Computed values

Q: What does PBE+U give for Mn6WO12 (R-3, #148)?
A: The net magnetic moment μ is 1.3 Bohr magnetons per atom.

Q: What does HSE give for Bi2FeAlO6 (P4/mmm, #123) (at 6 GPa)?
A: The net magnetic moment μ is 0.1 Bohr magnetons per atom.

Q: What does GGA-PBEsol give for MnFePd3Ni3 (P-4m2)?
A: The net magnetic moment μ is 1.2 Bohr magnetons per atom.

Q: What does MS2 give for AlCo (R-3m)?
A: The net magnetic moment μ is 0.4 Bohr magnetons per atom.

Task: estimate the GGA-PBE result for Ni2Ag3 (P-3m1, #164).
Answer: net magnetic moment μ 0.0 Bohr magnetons per atom

Q: What does GGA-PBEsol give for Fe2PtNi5 (Pmmm) (-1.2% biaxial strain in the (100) plane)?
A: The net magnetic moment μ is 1.2 Bohr magnetons per atom.

Q: What does HSE give for KNaFeF4 (Amm2, #38) (on the lattice of KNaMnF4)?
A: The net magnetic moment μ is 0.0 Bohr magnetons per atom.

Q: What does GGA-PBEsol give for V3Se4 (C2/m, #12)?
A: The net magnetic moment μ is 0.3 Bohr magnetons per atom.

Task: estimate the LDA result for α-cesium chromium trichloride (P6_3/mmc, #194) (spins alternating (0001) planes).
Answer: net magnetic moment μ 0.0 Bohr magnetons per atom

Task: estimate the r²SCAN result for CuPVO4 (P2_1/c, #14).
Answer: net magnetic moment μ 0.0 Bohr magnetons per atom

Q: What does HSE03 give for CrMn3Te4 (C2/m, #12)?
A: The net magnetic moment μ is 0.1 Bohr magnetons per atom.

Q: What does rev-vdW-DF2 give for Sr2TiRuO6 (I4/m, #87) (+2.4% biaxial strain in the (001) plane, other dimensions held)?
A: The net magnetic moment μ is 0.2 Bohr magnetons per atom.

Task: estimate the LDA result for Fe2RuZn (Fm-3m, #225).
Answer: net magnetic moment μ 1.4 Bohr magnetons per atom

Task: estimate the LDA result for Ni3Pd (P-3m1, #164).
Answer: net magnetic moment μ 0.5 Bohr magnetons per atom
As measured, Ni0.75Pd0.25 (alloy, Fm-3m) has a saturation moment per atom of 0.59 μB.

Q: What does PBEsol+U give for Cs2MnTe2 (Ibam, #72)?
A: The net magnetic moment μ is 1.0 Bohr magnetons per atom.

Task: estimate the GGA-PBE result for Mn3Co3Pt2 (P4mm, #99) (+2% biaxial strain in the (001) plane, other dimensions held) (remark: not the ground state).
Answer: net magnetic moment μ 2.2 Bohr magnetons per atom